When K4Ca2Cd2BiSb3 (Fmm2) is calculated with LDA, the volume is 32.4 Å3/atom. When Nb2IrPt5 (I4/mmm) (-3% uniaxial strain along [100]) is calculated with BEEF-vdW, the volume is 15.8 Å3/atom. We ran HISS on Ti6Ga2O (P-3m1) and found that its volume is 14.4 Å3/atom. We ran r2SCAN on Al3GaN3As (Cm) and found that its volume is 13.1 Å3/atom. When PbO2 (C2/m) (at 6 gigapascals) is calculated with HSE06, the volume is 12.5 Å3/atom. Measurements on PbO2 (P42/mnm) at ambient pressure find a volume of 13.87 Å³/atom (diffraction). When PtRh2 (Cmcm) is calculated with PBEsol, the volume is 14.1 Å3/atom. When InSnSb2 (Cmmm) is calculated with HISS, the volume is 28.2 Å3/atom. When TiS3 (Cmcm) (+1.5% biaxial strain in the (010) plane) is calculated with PET-MAD-S 1.6+D3(BJ) (machine-learned potential), the volume is 19.0 Å3/atom. In experiments on unstrained TiS3 (P21/m), the volume is 18.12 Å³/atom (293 K, diffraction). We ran r2SCAN-L on Be4Se3O (P-43m) and found that its volume is 14.2 Å3/atom. When VCrB2 (Amm2) (at 2.5 GPa) is calculated with r2SCAN, the volume is 8.5 Å3/atom. We ran PBEsol on Li9BiSb2 (Immm) and found that its volume is 17.5 Å3/atom. When Cd3Zn2Se4Te (Cm) (at 6 GPa) is calculated with Stillinger-Weber (force field), the volume is 24.5 Å3/atom.